Formula; Space group; System; Theory; V/N [A^3/atom]; observed
LiAg2SbSe4; I-4; -; SOGGA; 25.5; -
Ni6CoFe; Cmcm; under biaxial strain of +0.5% in the (010) plane; MEAM (force field); 11.2; -
In8CoSc2; P4/mmm; -; PBEsol; 21.0; -
Sn2Co3; P4/mmm; -; optPBE-vdW; 14.9; -
TiIr; P4/mmm; -1.6% uniaxial strain along [110]; r2SCAN+rVV10; 14.8; unstrained TiIr (P4/mmm): volume 14.74 Å³/atom (diffraction)
Sc2BaTe4O12; P-1; -; MACE-MPA-0 (machine-learned potential); 17.8; -
Rh9CrV2; P4/mmm; -; r2SCAN; 13.5; -
HgKS; C2/m; -; PBEsol; 27.5; -
CuInSe2; R-3m; -; HISS; 20.4; CuInSe2 (I-42d): volume 24.30 Å³/atom (293 K, diffraction)
SnBa2As2; Immm; -; PBEsol; 29.7; -
PtNi; Amm2; -; MEAM (force field); 13.1; -
C5H4N2O2; P21/m; at 1 GPa; r2SCAN+D3(BJ)-ATM; 9.1; C5H4N2O2 (P21/m) at ambient pressure: volume 10.17 Å³/atom (293 K, diffraction)